Q: What does r²SCAN give for monoclinic O₆SiTh₂ (C2/c, No. 15)?
A: The energy of formation is -3.74 eV/atom.

Task: estimate the r2SCAN+U result for MgV4O5 (R3m).
Answer: energy of formation -2.26 eV/atom

Task: estimate the HSE result for monoclinic BrN₃Sr (P2₁/m, No. 11).
Answer: calculated least direct gap 5.29 eV, density 3.76 g/cm³ and energy above competing phases 85 meV/atom

Task: estimate the r²SCAN result for MgCoSi (P4/nmm).
Answer: bulk modulus 112 GPa

Task: estimate the r²SCAN result for L12 GaPt₃.
Answer: shear modulus 87 GPa and Young's modulus 234 GPa

Q: What does r²SCAN give for trigonal Ba₂CoNiO₆ (P-3m1, No. 164)?
A: The net moment is 0.00 μB/atom.

Q: What does r²SCAN give for CaGa2 (P63/mmc)?
A: The shear modulus is 48 GPa and the Young's modulus is 112 GPa.

Task: estimate the r²SCAN result for orthorhombic LaMn₂Ni₃ (Amm2, No. 38).
Answer: density 7.53 g/cm³, cohesive energy 4.25 eV/atom and states at Fermi level 0.729 per eV per atom

Task: estimate the GGA-PBE result for Mn3Co3Si2 (Im-3m).
Answer: energy of formation -0.25 eV/atom

Task: estimate the r2SCAN+rVV10 result for cubic Br₆CsFr₂Sc (Fm-3m, No. 225).
Answer: net moment 0.00 μB/atom

Task: estimate the GGA-PBE result for cubic CdGd₂S₄ (Fd-3m, No. 227).
Answer: net moment 0.00 μB/atom

Q: What does r2SCAN+rVV10 give for Mn2Ga2S5 (P-3m1)?
A: The energy of formation is -0.94 eV/atom.

Task: estimate the r2SCAN+U result for hexagonal Fe₂O₄Pb (P6₃22, No. 182).
Answer: volume 15.4 Å³/atom

Task: estimate the r²SCAN result for tetragonal As₂CsRh₂ (I4/mmm, No. 139).
Answer: net moment 0.00 μB/atom

Q: What does r²SCAN give for rhombohedral HgO₂Sr (R-3m, No. 166)?
A: The energy of formation is -1.85 eV/atom.

Q: What does GGA-PBE give for EuCo2As2 (I4/mmm)?
A: The net moment is 1.67 μB/atom.
In the lab, it shows a saturation moment per atom of 1.408 μB (body-centered tetragonal ThCr2Si2 type, 2 K, high-field magnetization).

Task: estimate the GGA-PBE result for hexagonal LiMoNO (P6₃mc, No. 186).
Answer: net moment 0.00 μB/atom

Q: What does HSE give for triclinic Ge₂O₅Sr (P-1, No. 2)?
A: The energy of formation is -2.11 eV/atom.

Task: estimate the GGA-PBE result for double perovskite Ca₂CoO₆W.
Answer: energy of formation -2.32 eV/atom

Task: estimate the r2SCAN+rVV10 result for orthorhombic Al₃Te₅Tl (Cmc2₁, No. 36).
Answer: density 4.90 g/cm³, energy above competing phases 38 meV/atom and cohesive energy 3.40 eV/atom

Task: estimate the r2SCAN+rVV10 result for Ba4Mn2Ti3As2O9 (I4mm).
Answer: energy of formation -2.80 eV/atom

Task: estimate the r²SCAN result for triclinic As₃OsPSi₄ (P1, No. 1).
Answer: energy of formation -0.23 eV/atom

Q: What does diffusion Monte Carlo on cohesion (with LDA's fixed nodes) give for K3AlZrBr10 (R3m)?
A: The cohesive energy by diffusion Monte Carlo is 3.47 eV per atom.

Q: What does r2SCAN+rVV10 give for vacancy-ordered double perovskite potassium hexachlorohafnate?
A: The volume is 26.9 Å³/atom.